Electron mass: calculated and measured

fcc Ar (Fm-3m). Calculations give 0.604 m_e with r2SCAN, 0.646 m_e with GLLB-SC and 0.547 m_e with vdW-DF3-opt2. Measurements give 0.45 m_e (solid, from Wannier series of CH3I impurity, impurity exciton spectra).

chalcopyrite CuInS2 (I-42d). Calculations give 0.099 m_e with r2SCAN. In the lab it is 0.16 m_e.

moissanite-6H (SiC). Calculations give 0.493 m_e with PBEsol, 0.502 m_e with LDA and 0.535 m_e with mBJ. In the lab it is 0.61 m_e (6H) and 0.69 m_e (6H).

CoSb3 (Im-3). Calculations give 0.54 m_e with r2SCAN. Experiment gives 1.65 m_e (single crystal, n-type, approximate, from transport).

bismuthinite (Bi2S3) (Pnma). Calculations give 0.334 m_e with PBE, 0.51 m_e with r2SCAN+D4, without spin-orbit coupling and 0.401 m_e with LDA. Experiment gives 0.76 m_e (polycrystal, 3.4e+19 carriers per cm³, 295 K).

monoclinic As2Te3. Calculations give 0.19 m_e with r2SCAN+D4, 0.19 m_e with r2SCAN and 0.138 m_e with r2SCAN+D3(BJ). Experiment gives 0.36 m_e (300 K).

fluorite CdF2 (Fm-3m). Calculations give 0.401 m_e with r2SCAN, 0.369 m_e with PBEsol and 0.367 m_e with LDA. In the lab it is 0.4 m_e.

rock-salt RbI. Calculations give 0.348 m_e with r2SCAN, 0.381 m_e with GLLB-SC and 0.342 m_e with PBE. Experiment gives 0.365 mₑ (the bare band mass, the polaron's being 0.72).